Computed values

Within DFT-PBEsol, Sb substituting for Sc in rock-salt ScN (Fm-3m) (1 in 16) is found to have a D(E) averaged from about 0.4 eV below to about 0.4 eV above EF of 0.165 states/eV per atom.
Within DFT-PBEsol, Zn replacing Ge in orthorhombic MgGeN2 (site fraction 1/8) is found to have a net spin magnetisation per cell of 2 μ_B and a largest on-site spin moment of 0.319 μ_B.
A neutral N interstitial in MgCo (Fd-3m) (24-atom cell, Mg-rich) was studied in r2SCAN+rVV10 (remark: doubtful: it includes the strain energy of another functional's geometry), where its defect formation energy equals -1.0 eV.
Within DFT-r2SCAN, a neutral Zn interstitial in ZnPo (F-43m) (32-atom cell, Zn-rich) (remark: doubtful) is found to have a defect formation energy of 1.7 eV.
In4AlAs3Sb2 (Cm, monoclinic) was studied in DFT-HSE06, where its calculated energy band gap equals 0.0 eV.
Within DFT-HSE06, the (11-20) surface of RbMgCrBr6 (P312) (10.0 Å film) is found to have a CBM depth below vacuum of 5.1 eV.
CdAt2 (C2/m, monoclinic) was studied in rVV10 (remark: doubtful), where its direction-averaged hole mass mh (harmonic mean) equals 0.728 m_e.
Within DFT-r2SCAN, ZrAgIn2 (P4/mmm, tetragonal) is found to have a unit-cell edge length a of 4.434 Å and a c-axis length of 4.232 Å.
Within DFT-PBEsol, TlI3 (001) (Pnma, orthorhombic) (film 9.6 angstroms in thickness) is found to have an ionization potential of 6.1 eV.
Ir replacing Zn in stannite-type Cu2ZnSiTe4 (site fraction 1/4) was studied in DFT-HSE06, where its calculated energy gap between occupied and unoccupied states equals 0.000 eV.
A neutral Si self-interstitial in Ag2SiTe3 (P2_1/c, monoclinic) (calculated in a cell of 24 atoms) was studied in RS-DDH, where its calculated largest energy gap near the Fermi level equals 0.329 eV and its calculated energy gap between occupied and unoccupied states equals 0.329 eV.
Within DD-RSH-CAM, BaBrI (P-62m, hexagonal) is found to have a calculated energy band gap of 5.1 eV. In experiments on BaBrI (Pnma), the optical gap is 5.35 eV (exciton peak in VUV luminescence excitation spectrum).